How well do first-principles methods describe CsCl-type LiPb?

Formation energy
- calculated, GGA-PBEsol: -0.308 eV/atom
- calculated, r²SCAN: -0.319 eV/atom
- calculated, LAK: -0.25 eV/atom
- calculated, GGA-PBE: -0.287 eV/atom
- calculated, MACE-MPA-0 (machine-learned potential): -0.273 eV/atom
- calculated, PBE+D3: -0.302 eV/atom
- calculated, PET-OMat-S (machine-learned potential): -0.288 eV/atom
- calculated, r2SCAN+rVV10: -0.309 eV/atom
- calculated, DFT-LDA: -0.333 eV/atom
- calculated, PET-OMAD-S (machine-learned potential): -0.297 eV/atom
- expt.: -61.2 kJ/mol, or -0.317 eV/atom (formation enthalpy, β-brass type, 298 K)

Lattice constant a
- calculated, GGA-PBE: 3.564 Å
- calculated, GGA-PBEsol: 3.507 Å
- calculated, r²SCAN: 3.541 Å
- expt.: 3.529 Å (β, CsCl type, high-temperature phase)
- expt.: 3.52 Å (CsCl type)
- expt.: 3.561 Å (B2)

Volume
- calculated, GGA-PBE: 22.64 Å³/atom
- calculated, DFT-LDA: 20.6 Å³/atom
- calculated, PET-MAD-S 1.6 (machine-learned potential): 22.28 Å³/atom
- calculated, r²SCAN: 22.19 Å³/atom
- calculated, GGA-PBEsol: 21.59 Å³/atom
- calculated, LAK: 24.09 Å³/atom
- calculated, PBE+D3(BJ): 21.17 Å³/atom
- calculated, r2SCAN+D3(BJ): 21.47 Å³/atom
- calculated, revPBE: 23.62 Å³/atom
- calculated, PET-OMat-S (machine-learned potential): 22.69 Å³/atom
- calculated, MACE-MPA-0 (machine-learned potential): 22.85 Å³/atom
- calculated, revPBE+D3(BJ): 21.01 Å³/atom
- calculated, MS2: 21.49 Å³/atom
- calculated, PET-OMAD-S (machine-learned potential): 21.6 Å³/atom
- expt.: 21.84 Å³/atom (diffraction)